| Formula | Space group | expt. | Theory | Result |
|---|---|---|---|---|
| Zr$_{2}$ON$_{2}$ | No. 1 | - | hybrid DFT (HSE06) | calculated least direct gap 2.95 eV; calculated band gap with spin-orbit coupling 2.91 eV |
| calcite-type InBO$_{3}$ | No. 167 | band gap = 5.4 eV (powder) | GW (G₀W₀@r2SCAN) | calculated least direct gap 6.04 eV; quasiparticle weight at valence top 0.79; quasiparticle weight at conduction bottom 0.85; calculated band gap with spin-orbit coupling 5.56 eV; calculated least direct gap with spin-orbit coupling 6.04 eV |
| Ag$_{2}$CrV$_{2}$S$_{6}$ | No. 12 | - | hybrid DFT (HSE06) | calculated least direct gap 1.03 eV |
| Li$_{2}$AmSiO$_{4}$ | No. 121 | - | DFT (r2SCAN) | calculated least direct gap 1.03 eV; calculated band gap with spin-orbit coupling 0.43 eV |
| CsKCd$_{2}$F$_{6}$ | No. 123 | - | DFT (r2SCAN) | calculated least direct gap 5.46 eV |
| AmSF | No. 129 | - | hybrid DFT (HSE06) | calculated least direct gap 1.34 eV |
| Ag2AlF5 | Immm | - | hybrid DFT (HSE06) | calculated least direct gap 3.62 eV; calculated band gap with spin-orbit coupling 3.49 eV |
| CaNi2(PO4)2 | C2/c | - | hybrid DFT (HSE06) | calculated least direct gap 4.52 eV |